[HISS] CoCu (space group R-3m), (10-11) surface, 8.5 Å film: total magnetic moment per atom = 0.95 Bohr magnetons per atom
[DFT-PBEsol] Cd2HgZn2S5 (space group Cm), (010) surface, 6.0 Å film: ionization energy = 5.83 eV
[DFT (r2SCAN)] SrCu2O3 (space group Cmmm), Ta substituting for Sr, 1 in 6: substitution energy E_sub = 1.31 eV
[r2SCAN+D3(BJ)] Au2CuSn3 (space group P6322), (11-20) surface, 7.4 Å film: surface formation energy = 0.96 J/m^2
[hybrid DFT (HSE06)] Co4Ru3Ni (space group P-4m2): density of electronic states g(E) within roughly 0.4 eV on either side of the Fermi level = 0.403 states/eV per atom, near-E_F spin polarization = -25.50 %, maximum site-projected spin moment = 2.114 μB
[hybrid DFT (HSE06)] MgCd2Se3 (space group Cc): electron band mass = 0.15 mₑ
[hybrid DFT (HSE06)] ZrO2 (space group C2/m): V/N = 14.8 Å^3/atom [measured: ZrO2 (P21/c): volume 11.70 Å³/atom (diffraction)]
[DFT (r2SCAN)] Na10SrSn12 (space group I-43m), Pb-on-Sn substitution, site fraction 1/24: substitution energy E_sub = 0.03 eV
[DFT (r2SCAN)] Y7Pt2Se2(010) (space group Imm2), 7.5 Å slab: surface formation energy = 1.48 J/m^2
[r2SCAN+D3(BJ)] Mg2ScCu (space group C2/m), Cd-on-Mg substitution (12-fold site), site fraction 1/16: density of electronic states g(E) within roughly 0.4 eV on either side of the Fermi level = 0.630 states/eV per atom
[hybrid DFT (HSE06)] YTiNbIr2 (space group I-4m2) (remark: doubtful: it includes the strain energy of another functional's geometry): formation energy per atom = -0.85 eV/atom
[r2SCAN+D3(BJ)] YCuF6 (space group R-3), neutral Y on the Cu site, 32-atom supercell, elemental reference states: formation enthalpy = -10.08 eV
[PET-OMat-S (machine-learned potential)] Mo2Si (space group I4/mcm), Ta-on-Mo substitution, site fraction 1/16: substitution energy E_sub = -0.40 eV
[PET-MAD-S 1.6 (machine-learned potential)] MgLa2Pt2Al3 (space group Cm), (010) surface, 8.7 Å film: surface formation energy = 1.35 J/m^2
[DFT (r2SCAN)] Pd5Se4 (space group P21/c), P-on-Se substitution (site 1 of 2), site fraction 1/16: substitution energy E_sub = 0.24 eV
[DFT-PBEsol] Co4P4Te3Se (space group Pc): bulk modulus B = 138 GPa